First-principles data

La₂WN₃ (C2/m, No. 12) was studied in r²SCAN, where its incompressibility equals 166 GPa.

MoTeSe (Pnma) was studied in r²SCAN+rVV10, where its incompressibility equals 41 GPa.

The (10-10) face of Mn₂Fe₃Ge (P6₃/mmc, No. 194) was studied in r²SCAN, where its work function φ equals 4.31 eV.

Within r²SCAN+rVV10, the (0001) surface of Ba2Mg7 (R-3m) is found to have a work function φ of 2.39 eV.

La₂TeI₂ (R-3m, No. 166) was studied in r²SCAN+D4, where its heat of formation equals -1.75 eV/atom.

B6O (R-3m) was studied in r²SCAN, where its incompressibility equals 237 GPa. In experiments on it, the bulk modulus is 243 GPa (polycrystal, 99% dense, pulse-echo ultrasound).

Within HSE06, SrSm₂Mo₄O₁₆ (C2/c, No. 15) (remark: 4f levels left out) is found to have a computed electronic band gap of 4.92 eV.

Within G₀W₀@r²SCAN, KSmGeSe₄ (P2₁, No. 4) (against: water) (remark: 4f levels left out) is found to have a computed G0W0 band gap of 3.16 eV. Experiment gives it a band gap of 2.2 eV.

Within HSE06, HgIn₂S₄ thiospinel is found to have a computed E_g^dir of 1.78 eV. Measurements on it find a smallest direct gap of 1.75 eV (optical reflection).

Within the study of doping limits (r²SCAN, against HSE06's band edges), Al₂CS (I-42d, No. 122) is found to have an n-type doping limit below the conduction band minimum of -0.77 eV and a p-type dopability limit above the valence band edge of 1.17 eV.

Within r²SCAN+rVV10, the (001) face of RbAg₂CuTe₂ (C2/m, No. 12) is found to have a surface energy γ of 0.36 J/m².

Dy2Zr2N3 (C2/m) was studied in r²SCAN, where its mean atomic volume equals 15.4 Å3/atom.

Within r²SCAN+U, cubic Y₂O₃ (Ia-3, No. 206) is found to have an incompressibility of 149 GPa. In experiments on Y2O3 (Ia-3), the bulk modulus is 147 GPa (C-type cubic bixbyite, powder, high-pressure XRD).

ScSe₂Br (P2₁/m, No. 11) was studied in vdW-DF-cx, where its magnetization M equals 0.00 μ_B/atom.

Within r²SCAN, Li₂Ni₂N (P4/mmm, No. 123) (remark: the magnetic order is undecided) is found to have a magnetization M of 0.00 μ_B/atom.

SrAs₂O₆ (P-31m, No. 162) was studied in HSE06 with spin-orbit coupling where it matters, at 300 K, where its m*_DOS,e (HSE06) equals 0.46 m_0.

Within r²SCAN, Nb₄VS₈ (P6₃/mmc, No. 194) is found to have a mean atomic volume of 18.2 Å3/atom.

rock salt PbTe (Fm-3m, No. 225) was studied in HSEsol, where its computed electronic band gap equals 1.03 eV. In experiments on it, the band gap is 0.3 eV (298 K).

GeRu3O8 (Immm) was studied in PBEsol, where its incompressibility equals 263 GPa.

La2MgRuO6 (R-3) was studied in r²SCAN, where its largest atom-resolved magnetic moment equals 1.15 μB, its spontaneous magnetization equals 0.19 T and its energy change from FM to the most stable non-FM ordering equals 6 meV per magnetic atom.

Within r²SCAN, the (10-1) surface of AgIn(SeO4)2 (C2/m) is found to have a surface energy γ of 0.37 J/m².

The (101) face of Ba₃PdZn₂ (Pnma, No. 62) was studied in r²SCAN, where its work function φ equals 2.28 eV.

Within r²SCAN, WSi (P2₁3, No. 198) is found to have an incompressibility of 249 GPa.

Ba₂LaAg₅S₆ (C2/m, No. 12) was studied in r²SCAN+rVV10, where its heat of formation equals -1.27 eV/atom.

Within r²SCAN, Hf₂Ta₃B₆ (Cmmm, No. 65) is found to have a crystallographic density D_x of 13.04 g cm⁻³, an energy relative to the most stable decomposition products of 82 meV per atom, an E_coh per atom of 7.54 eV/atom and a DOS at E_F of 0.18 per eV per atom.

The (100) face of Y₃Pd₄Al₇ (C2/m, No. 12) was studied in r²SCAN+rVV10, where its work function φ equals 3.59 eV.

Within r²SCAN+rVV10, the (100) face of B1 ScSb is found to have a work function φ of 4.36 eV.

Within r²SCAN, the (100) surface of Ti6Ir7Ga16 (Fm-3m) is found to have a surface energy γ of 1.40 J/m².

ordered Hf₀.₅Zr₁.₅C (R-3m, No. 166) was studied in r²SCAN+rVV10, where its crystallographic density D_x equals 7.72 g cm⁻³, its E_coh per atom equals 7.43 eV/atom and its DOS at E_F equals 0.296 per eV per atom.

Within r²SCAN, VS₂I₂ (P-1, No. 2) is found to have an incompressibility of 13 GPa.

The (10-1) face of Na₅InS₄ (P2₁/m, No. 11) was studied in r²SCAN, where its surface energy γ equals 0.34 J/m².

Within r²SCAN+rVV10, the (121) face of chrysoberyl-type BeCr₂O₄ is found to have a depth of the valence band maximum below the vacuum level in semilocal DFT of 6.09 eV and an electron affinity (semilocal DFT) of 3.49 eV.